DFT results

MACE-MPA-0 (machine-learned potential) gives InAlO3 [P6_3/mmc] a volume of 11.2 Å³/atom.
GGA-PBEsol gives Sc2YN3 [Immm] (+0.5% [100] uniaxial strain) a volume of 12.3 Å³/atom.
DFT-LDA gives MgAg2 [Immm] (-1.5% uniaxial strain along [001]) a volume of 16.5 Å³/atom.
PET-MAD-S 1.6 (machine-learned potential) gives PbCdS2 [P4/mmm] (pressurized to 4 GPa) a volume of 22.3 Å³/atom.
rev-vdW-DF2 predicts that SnBr2 [Pnma] (-2.4% (001) biaxial strain) has a volume of 30.4 Å³/atom.
PBE+U gives MnMgGe2O6 [C2/c] a volume of 11.8 Å³/atom.
PET-OMat-S (machine-learned potential) gives Ni7Si4 [P-6m2] (+3% (0001) biaxial strain) a volume of 12.0 Å³/atom.
PBE+D3(BJ) predicts that β-BiI [C2/m] (+0.5% [100] uniaxial strain) has a volume of 39.5 Å³/atom. Measurements on unstrained BiI (C2/m) find a volume of 39.78 Å³/atom (diffraction).
GGA-PBEsol predicts that Fe2S3O12 [R-3] (-1% biaxial strain in the (0001) plane) has a volume of 12.9 Å³/atom. Experiment gives unstrained Fe2S3O12 (R-3) a volume of 12.75 Å³/atom (diffraction).
GFN1-xTB (tight binding) predicts that wurtzite InP has a volume of 26.7 Å³/atom. As measured, InP (F-43m) has a volume of 25.03 Å³/atom (diffraction).
DFT-LDA predicts that Ru5Ir [P-6m2] (+2.4% uniaxial strain along [1-100]) has a volume of 13.4 Å³/atom.
GGA-PBE predicts that defect chalcopyrite Ga2CdSe4 [I-4] (-1.5% (001) biaxial strain) has a volume of 26.6 Å³/atom. In the lab, unstrained Ga2CdSe4 (I-4) shows a volume of 25.28 Å³/atom (diffraction).
GGA-PBEsol predicts that KLaTi2O6 [Amm2] has a volume of 11.8 Å³/atom.
PET-OMat-S (machine-learned potential) gives ordered Hf0.2Zr0.4Ti0.4N [Immm] a volume of 11.1 Å³/atom.
GGA-PBEsol predicts that HAuO2 [Pa-3] has a volume of 9.3 Å³/atom.
GGA-PBE gives Fe10Re2Nd [Immm] a volume of 13.4 Å³/atom.